antifluorite diberyllium boride [Fm-3m, no. 225] by PBE => lattice constant a 4.570 Å [experimental value: a = 4.67 Å (diffraction)]